Calculated properties

Formula	Symmetry	Case	Functional	ΔG$_{pbx}$ (pH 7, 1.23 V) [eV/atom]	Mole fraction of constituent elements other than O and H leached or evolved as gas at 1.23 V, pH 7 [%]	Volume of O-bearing solid corrosion products normalized to the volume of material consumed (pH 7, 1.23 V)
cubic PdTe	Fm$\bar{3}$m	pH: 7	a Pourbaix diagram (r²SCAN, with tabulated energies of ions and oxides)	2.04	50	0.6
LuPdAs	P-62m	pH: 7	a Pourbaix diagram (r²SCAN, with tabulated energies of ions and oxides)	4.13	0.0	1.8
BaSrNb2O6	Fm-3m	pH: 7	a Pourbaix diagram (r²SCAN, with tabulated energies of ions and oxides)	0.46	38	0.8
B2 CaPd	-	pH: 7	a Pourbaix diagram (r²SCAN, with tabulated energies of ions and oxides)	3.66	50	0.6
hexagonal TiNiBe$_{4}$	P$\bar{6}$m2	pH: 7	a Pourbaix diagram (r²SCAN, with tabulated energies of ions and oxides)	5.65	17	1.4
orthorhombic CaAu	Pnma	pH: 7	a Pourbaix diagram (r²SCAN, with tabulated energies of ions and oxides)	3.01	50	0.0
hexagonal CaPdP	P$\bar{6}$m2	pH: 7	a Pourbaix diagram (r²SCAN, with tabulated energies of ions and oxides)	4.68	67	0.4
tetragonal Li$_{3}$Pt$_{2}$Bi$_{2}$	P$\bar{4}$m2	pH: 7	a Pourbaix diagram (r²SCAN+rVV10, with tabulated energies of ions and oxides)	2.46	43	1.1
rhombohedral CaTaN$_{2}$	R$\bar{3}$m	pH: 7	a Pourbaix diagram (r²SCAN, with tabulated energies of ions and oxides)	3.57	69	1.1
CaIn2Sn2	Cmmm	pH: 7	a Pourbaix diagram (r²SCAN, with tabulated energies of ions and oxides)	5.16	20	1.5